Computed values

1. TeSO$_4$ (space group Cc), gallium atom occupying a tellurium lattice site: r²SCAN, against HSE06's band edges peak of the defect's emission 1.54 eV, defect's classical barrier to capture 0.41 eV
2. LaKSe$_4$ (space group P4/nbm): r²SCAN density 4.69 g/cm³, energy above competing phases -4 meV/atom, cohesive energy 3.90 eV/atom
3. Zn$_4$Se$_3$S (space group P$\bar{4}$3m): r²SCAN+rVV10 volume 21.6 Å³ per atom
4. Sn$_4$Te$_3$S (space group P2/c), (10$\bar{1}$) facet: the study of adsorption in HSE06+D4 (starting from r²SCAN+rVV10's structures) adsorption energy of O by HSE06+D4 1.53 eV, adsorption energy of S by HSE06+D4 0.33 eV, adsorption energy of O less that of S by HSE06+D4 1.198 eV
5. Mg$_2$AsN$_3$ (space group Imm2): HSE06 calculated band gap 2.50 eV
6. Ru$_8$Al$_7$MnO$_{32}$ (space group P$\bar{1}$): HSE06 (remark: the magnetic order is undecided) magnetic moment 0.08 μB per atom
7. Sn$_3$Ti$_2$ (space group Cmce), (111) facet: RPBE adsorption energy of H by RPBE -0.55 eV
8. Bi$_2$PbTe$_4$ (space group R$\bar{3}$m): HSE06+D3 calculated band gap 0.77 eV; vs experiment: band gap = 0.23 eV (an indirect gap, at 17 K, by angle-resolved photoemission, on a single crystal)
9. Ni$_2$BaGe (space group Pmmn): r²SCAN density 6.63 g/cm³, energy above competing phases 19 meV/atom, cohesive energy 4.20 eV/atom, states at Fermi level 0.45 per eV per atom
10. SnCu$_5$La (space group P6$_3$/mmc), (10$\bar{1}$0) facet: r²SCAN surface energy 1.22 J/m²
11. GaIn$_3$P$_4$ (space group P$\bar{4}$3m), cadmium atom occupying an indium lattice site: a hydrogen-like model (on r²SCAN's band mass) (remark: a hydrogen-like estimate) defect's acceptor level, above the valence-band top 0.05 eV, defect's deepest level, from the nearer band edge 0.05 eV
12. GdNaCs$_2$Br$_6$ (space group Fm$\bar{3}$m): r²SCAN shear modulus 10 GPa, Young's modulus 25 GPa
13. NbNaO$_2$ (space group P6$_3$/mmc): r²SCAN density 5.65 g/cm³, energy above competing phases -90 meV/atom, cohesive energy 5.76 eV/atom
14. chalcopyrite cadmium tin diphosphide, indium atom occupying a cadmium lattice site: the study of a defect (r²SCAN, against HSE06's band edges) defect's formation energy in mid-gap, under the growth that favours it -0.12 eV
15. In$_{31}$YTe$_{32}$S$_{16}$ (space group Cm): HSEsol calculated band gap with spin-orbit coupling 1.68 eV, density 5.27 g/cm³, energy above competing phases 64 meV/atom
16. Ga$_7$CuLa$_8$O$_{24}$ (space group P$\bar{1}$): HSE06 largest atomic moment 1.09 μB, magnetisation 0.00 T, lead of parallel spins over the best other order -3 meV per magnetic atom
17. Pt$_9$Mn$_2$Ta (space group P4/mmm): r²SCAN largest atomic moment 4.15 μB, magnetisation 0.63 T, size of the spin polarisation at Fermi level 21 %, lead of parallel spins over the best other order 5 meV per magnetic atom
18. Mo$_4$FeSr$_5$O$_{15}$ (space group C2/m): r²SCAN formation energy -2.62 eV per atom
19. BiRhSr (space group P2$_1$/c): r²SCAN, from the Fermi surface mean plasma frequency 1.93 eV
20. ZrSc$_7$B$_{24}$O$_{48}$ (space group P1): r²SCAN formation energy -2.85 eV per atom
21. Nb$_8$Ti$_8$InSb$_7$O$_{48}$ (space group P1), (1$\bar{1}$0) facet: r²SCAN surface energy 0.82 J/m²
22. Ti$_5$La$_4$Te$_3$O$_{24}$ (space group P1): r²SCAN formation energy -2.84 eV per atom
23. Zn$_9$Pt$_2$La (space group I4$_1$/amd): r²SCAN magnetic moment 0.00 μB per atom
24. Ce2Nd2O7 (space group Cmcm): r²SCAN shear modulus 62 GPa, Young's modulus 164 GPa; vs experiment: Ce2Nd2O7 (C-type rare earth structure, Ia-3): Young's modulus = 126 GPa (ceramic, 94.6% dense pellet, likely corrected to full density, sound velocity)